Formation energy: theory against experiment

U5Ge3 (P63/mcm)
- calculated, PBE: -0.043 eV/atom
- experiment: -56.2 kcal/mol, or -0.305 eV/atom (formation enthalpy, 298 K)

NH4HF2 (Pmna)
- calculated, r2SCAN+rVV10: -1.184 eV/atom
- experiment: -191.9 kcal/mol, or -1.04 eV/atom (formation enthalpy, solid, single crystal, 298 K)
- experiment: -807 kJ/mol, or -1.05 eV/atom (formation enthalpy, orthorhombic, 298 K)

CuMoO4 (P-1)
- calculated, r²SCAN: -1.622 eV/atom
- calculated, r2SCAN+U: -1.527 eV/atom
- experiment: -225 kcal/mol, or -1.63 eV/atom (formation enthalpy, 298 K)
- experiment: -226.6 kcal/mol, or -1.638 eV/atom (formation enthalpy)

Bi3Se4 (R-3m)
- calculated, r2SCAN+D4: -0.341 eV/atom
- calculated, r²SCAN: -0.331 eV/atom
- calculated, r2SCAN+D3(BJ): -0.339 eV/atom
- calculated, LDA: -0.3 eV/atom
- calculated, rVV10: -0.315 eV/atom
- calculated, vdW-DF-cx: -0.313 eV/atom
- calculated, PBE+D3: -0.327 eV/atom
- calculated, rev-vdW-DF2: -0.314 eV/atom
- experiment: -204.5 kJ/mol, or -0.3028 eV/atom (formation enthalpy, powder, 298 K, EMF of concentration cells)